Computed values

We ran SevenNet-l3i5 (machine-learned potential) on cubic perovskite BaMoO₃ and found that its longitudinal sound velocity vl (polycrystalline) is 5.366 km s⁻¹, its transverse elastic wave velocity in the polycrystal is 2.167 km s⁻¹ and its elastic Debye temperature θD is 300.8 K.
We ran DFT-PBEsol on rhombohedral BiAlO3 [R3c] (-1% biaxial strain in the (11-20) plane) and found that its mean atomic volume is 10.8 Å3/atom.
When trigonal Na₂LiRhH₆ [P3̄m1] is calculated with DFT (LDA), the E_f is -0.49 eV atom⁻¹.
When orthorhombic Ni₂AgSn [Amm2] is calculated with SOGGA (remark: doubtful: it includes the strain energy of another functional's geometry), the E_f is -0.06 eV atom⁻¹.
We ran DFT-HSE06 on monoclinic Ag₂HgSiSe₃Te [Cm] (+1.5% biaxial strain in the (010) plane) and found that its calculated E_gap is 0.71 eV.
We ran DFT-PBEsol on Al4Se3S2 [C2/m] and found that its N(E) within ~0.2 eV of EF is 0.218 states/eV per atom.
In the lab, BNH2 (P43212) at ambient pressure shows a volume of 10.14 Å³/atom (diffraction). We ran r²SCAN+D4 on BNH2 [P43212] (at 0.5 GPa) and found that its mean atomic volume is 8.8 Å3/atom.
We ran PET-OMat-S (machine-learned potential) on Ni4BPb [P4/mmm] and found that its lowest optical-branch frequency at the BZ center (negative for an imaginary mode) is 81.08 cm⁻¹.
When rhombohedral Hg₂Mg₅S₄Se₃ [R3m] is calculated with DFT-PBEsol, the conduction-band effective mass is 0.11 mₑ.
When BaY2S2 [I4/mmm] is calculated with DFT-r2SCAN, the D_calc is 4.308 g/cm³, the mean NN distance is 2.965 Å, the a is 5.067 Å, the unit-cell edge length c is 11.39 Å and the average of the 4 shortest interatomic distances from the S site is 2.753 Å.
We ran DFT-HSE06 on cubic SrHfGe₂O₆ [F4̄3m] (remark: doubtful) and found that its harmonic average of the effective mass of holes over crystal directions is 1.268 mₑ.
We ran DD-RSH-CAM on tetragonal Sr₃Sc₂O₆ [I4/mmm] and found that its calculated E_gap is 5.39 eV.